{"compound": "CsHfCl3", "space_group": "P6_3/mmc", "method": "PBEsol", "enthalpy of formation [eV atom⁻¹]": -1.64}
{"compound": "V2Se3", "space_group": "C2/m", "method": "rVV10", "enthalpy of formation [eV atom⁻¹]": -0.64}
{"compound": "BeCdHgS3", "space_group": "P3m1", "method": "PBEsol", "stiffness matrix element C13 [GPa]": 51.15, "stiffness matrix element C33 [GPa]": 140.8, "stiffness matrix element C44 [GPa]": 19.66, "VRH Poisson's ratio": 0.363, "polycrystalline P-wave velocity [km s⁻¹]": 4.109, "S-wave velocity of the polycrystalline material [km s⁻¹]": 1.906}
{"compound": "Co3AuSn6", "space_group": "R-3m", "method": "PBEsol", "K0 [GPa]": 111}
{"compound": "ordered Cd2Mn3Te0.5S1.5Se3", "space_group": "Pm", "system": "AFM, alternating (010) planes", "method": "HSE06", "theoretical electronic band gap [eV]": 1.69}
{"compound": "ordered Li2Sn0.5Si0.5S3", "space_group": "Cm", "method": "PET-OMat-S (machine-learned potential)", "K0 [GPa]": 34}
{"compound": "HfNbF6", "space_group": "P4/mmm", "system": "P4/mmm order with 33% unlike pairs", "method": "PBEsol", "mean atomic volume [Å^3/atom]": 17.4}
{"compound": "Co4Fe3Pd", "space_group": "P-6m2", "method": "OFR2", "enthalpy of formation [eV atom⁻¹]": 0.11}
{"compound": "ordered Hf0.5Ti0.5GeO4", "space_group": "I-4", "method": "r²SCAN", "onset of the high-absorption region (α ≥ 10/μm) [eV]": 3.176, "optical reflectivity at a wavelength of 589 nm [%]": 16.43, "589 nm refractive index": 2.364, "Im(ñ) at 589 nm": 0.000, "193 nm refractive index": 2.254, "Im(ñ) at 193 nm": 1.177}
{"compound": "BaMg2Au2", "space_group": "I4/mmm", "system": "uniaxial strain ∥ [001]: +0.75%", "method": "r²SCAN", "mean atomic volume [Å^3/atom]": 25.3}
{"compound": "NaBiS2", "space_group": "Cmmm", "experiment": "NaBiS2 (alloy, Fm-3m): band gap 1.4 eV (nanostructure, optical absorption)", "method": "LDA", "theoretical electronic band gap [eV]": 0.89}
{"compound": "LaTiFe2Ge2", "space_group": "P-3m1", "method": "LAK", "DOS near EF (about ±0.2 eV) [states/eV per atom]": 0.546}
{"compound": "W5Co", "space_group": "Cmmm", "method": "BEEF-vdW", "DOS near EF (about ±0.2 eV) [states/eV per atom]": 0.814, "spin polarisation near the Fermi level [%]": -29.30, "max. atomic spin moment ms [μ_B]": 1.345}
{"compound": "PdAg2CuIn2", "space_group": "P3m1", "method": "r²SCAN", "enthalpy of formation [eV atom⁻¹]": -0.14}
{"compound": "Li3GaTe4", "space_group": "I-42m", "method": "r²SCAN", "remark": "doubtful: the cell is unstable against strain in DFT", "stiffness matrix element C11 [GPa]": 26.02, "stiffness matrix element C12 [GPa]": 19.59, "stiffness matrix element C13 [GPa]": 18.24, "stiffness matrix element C33 [GPa]": 49.78, "stiffness matrix element C44 [GPa]": 6.56}
{"compound": "CrFe2Pt", "space_group": "I-4m2", "method": "PBEsol", "remark": "doubtful", "frequency of the lowest Γ-point optical mode (negative values denote imaginary frequencies) [cm^-1]": 153.2}